First-principles data

NaBaHgBi (F-43m), (111) in-plane biaxial strain of +0.5% by PBEsol -> cell volume per atom 32 Å^3/atom
Sc4Co3 (R-3m) by SOGGA11 -> cell volume per atom 18 Å^3/atom
Nb2Co2In (P4/mbm), under uniaxial strain of +3% in the [100] direction by PBEsol -> cell volume per atom 15 Å^3/atom
BiPTe3 (R3m) by PET-OMAD-S+D3(BJ) (machine-learned potential) -> cell volume per atom 27 Å^3/atom
silver indium telluride (P2_1) by PBEsol -> cell volume per atom 33 Å^3/atom; vs lab value: AgInTe2 (I-42d): volume = 33.02 Å³/atom (diffraction)
Cr2Co3Ir3 (Fmmm) by SevenNet-l3i5 (machine-learned potential) -> cell volume per atom 12 Å^3/atom
Ir7Sn (Fm-3m), under uniaxial strain of +1.6% in the [110] direction by GFN1-xTB (tight binding) -> cell volume per atom 15 Å^3/atom
Cs2NaVI6 (P-3m1) by PBEsol -> cell volume per atom 41 Å^3/atom